DFT results

According to GFN1-xTB (tight binding), zincblende SiSn has a volume of 27.4 Å³/atom. According to PBE+D3(BJ), Mo2S3Te in P-6m2 (P3m1 order with 15% unlike pairs) has a volume of 18.8 Å³/atom. At the LDA level, orthorhombic Nb4CN3 in #38 (P-6m2 ordering) shows a volume of 10.6 Å³/atom. At the SevenNet-0+D3(BJ) (machine-learned potential) level, Cu2InAlO4 in Imm2 shows a volume of 12.0 Å³/atom. At the CHGNet 0.3.0 (machine-learned potential) level, alpha-GeTe in R3m shows a volume of 27.1 Å³/atom. In experiments on GeTe (Fm-3m), the volume is 27.16 Å³/atom (diffraction). According to LDA, Cs2Zn3N2Se in P6/mmm has a volume of 27.3 Å³/atom. According to SevenNet-l3i5 (machine-learned potential), rhombohedral In5Sn in #155 (-2% equibiaxial strain in (0001)) (remark: doubtful: it relaxed to a cell whose proportions differ from the given one's by over 8%) has a volume of 27.3 Å³/atom. At the PBE level, Mn2HgSn in Pmmm (remark: not the ground state) shows a volume of 18.1 Å³/atom. According to SevenNet-l3i5 (machine-learned potential), trigonal GaAl2PAs2 in #156 ([0001] axis strained uniaxially by +1%) has a volume of 22.7 Å³/atom. According to PET-MAD-S 1.6 (machine-learned potential), hexagonal YC2 (yttrium dicarbide) in #191 has a volume of 10.7 Å³/atom. Experiment gives YC2 (I4/mmm) a volume of 13.95 Å³/atom (diffraction). At the PET-OMAD-S+D3(BJ) (machine-learned potential) level, orthorhombic Ta2NiS5 (tantalum nickel sulfide) in #63 (+0.5% equibiaxial strain in (010)) shows a volume of 17.8 Å³/atom. At the PBEsol level, MgZnSnSe4 in I-4 shows a volume of 26.5 Å³/atom.